Calculated properties

## Sn3GeO8 in #12, under biaxial strain of +2% in the (001) plane
DFT-PBEsol results
maximum distance from Ge to its first-shell neighbors: 1.943 Å
out-of-plane strain normal to (001): -2.450 %

## K2MnCoF6 in #123
DFT-PBEsol results
remark: not the ground state
calculated electronic band gap: 0.00 eV

## V3Mn3Sn2 in P-6m2
SCAN results
remark: doubtful
calculated electronic band gap: 0.00 eV

## Li3PS2Se2 in #42
DFT-PBEsol results
m_e*: 0.66 m0

## YCrGe3 in #194, antiferromagnetic order between adjacent (0001) planes
WC results
remark: doubtful: it includes the strain energy of another functional's geometry
energy relative to the FM-initialized state: 111.8 meV per Cr atom

## Sr2LaCr3O8 in #123
PBE+U results
maximum local spin moment: 2.840 Bohr magnetons

## Cd7ZnS8 in #156, under biaxial strain of +1.6% in the (11-20) plane
PW91 results
calculated electronic band gap: 1.12 eV

## AuCu3-type lanthanum tristannide
PET-OMAD-S (machine-learned potential) results
B_0: 58 GPa
lab value: bulk modulus 51.5 GPa (295 K, from elastic constants of the neutron phonon dispersion)

## tin(II) sulfide (SnS) in #62, fixed SnSe cell
rVV10 results
mean NN distance: 2.671 Å
average of the 3 shortest interatomic distances from the S site: 2.729 Å

## Ni6BC2 in #189
DFT (LDA) results
density of electronic states g(E) within roughly 0.2 eV on either side of the Fermi level: 0.455 states/eV per atom

## Al8P2As3Sb3 in #156, uniaxially strained by +2.4% along [0001]
DFT-r2SCAN results
average volume per atom: 25.0 Å³ per atom

## TiGeSe4 in #10, fixed TiSnSe4 cell
DFT-PBE results
density of states at the Fermi level: 0.428 states/eV per atom